Simulation summary

Formula & Space group & System & Method & Remark & Result & measured \\
\hline
CdBi2O6 & Pmn21 & - & DFT (PBE) & - & volume per atom 14.9 Å³/atom & CdBi2O6 (P321): volume 13.93 Å³/atom (diffraction) \\
MoW3S8 & R3m & - & PBE0@PBE & - & calculated direct band gap 2.858 eV & Mo0.25W0.75S2 (alloy, P63/mmc): band gap 2.27 eV (1 layer, 300 K, scanning tunnelling spectroscopy) \\
ordered Ba0.5Sr0.5O & P4/mmm, No. 123 & (110) face, 8.2 Å film & PBE+D4 & - & electron affinity χ 1.20 eV & - \\
ordered Sc0.5Al0.5N & R-3m, No. 166 & - & r2SCAN meta-GGA & - & cell parameter a 3.032 Å; cell length c 29.69 Å & - \\
CdPSe3 & R-3, No. 148 & - & DFT-LDA & - & calculated electronic band gap 0.95 eV & band gap 2.28 eV (rhombohedral) \\
AlInO3 & Cm, No. 8 & neutral In vacancy (VIn) (4-fold site), 30-atom cell & r2SCAN meta-GGA & doubtful & largest local magnetic moment (spin contribution) 0.728 μ_B & - \\
ordered Cs0.5K0.5F & P4/mmm, No. 123 & - & DFT (PBEsol) & - & compression modulus 28 GPa & - \\
CaF2-type nickel disilicide & - & - & RPBE & doubtful: it includes the strain energy of another functional's geometry & formation enthalpy -0.29 eV atom⁻¹ & formation enthalpy -94.2 kJ/mol (298 K) \\
In3P2As & Imm2 & - & DFT-LDA & doubtful: the gap is so narrow that the bands may be inverted & CBM effective mass 0.02 m₀ & - \\
Hf2ZnCaO4F4 & Cm, No. 8 & - & DFT (PBEsol) & doubtful & hole effective mass mh* harmonically averaged over directions 3.663 m₀ & - \\
Ba3HfTi2O9 & Pmm2 & K substituting for Ba (site 1 of 2), 1 in 6 & vdW-DF & doubtful & calculated largest gap near EF 2.416 eV & - \\
CoAuSi2 & Pmc21 & (010) surface, 18.1 Å film & DFT (PBE) & - & mean density of states in a window of roughly ±0.2 eV centred on EF 0.519 states/eV per atom & - \\
CoNi2Si6 & P-3m1 & (10-10) surface, 13.2 Å film & DFT (PBE) & - & nearest-neighbor distance averaged over all atoms 2.298 Å; film thickness measured between the outermost atomic centers 12.02 Å; minimum interatomic distance 2.239 Å & - \\
Ta2Si & I4/mcm & (101) surface, 7.8 Å film & DFT (PBEsol) & - & surface energy σ 2.84 J m⁻² & - \\
disilicon dinitride oxide (Si2N2O) & - & (110) thin film, about 14 Å thick & DFT-LDA & - & cell parameter a 4.845 Å; lattice constant b 5.224 Å; nearest-neighbor distance averaged over all atoms 1.652 Å; thickness between the outermost atoms 12.46 Å & - \\
TiHf2C3 & P-3m1, No. 164 & (10-10) face, 11.1 Å film & PET-MAD-S 1.6 (machine-learned potential) & - & surface energy σ 4.06 J m⁻² & - \\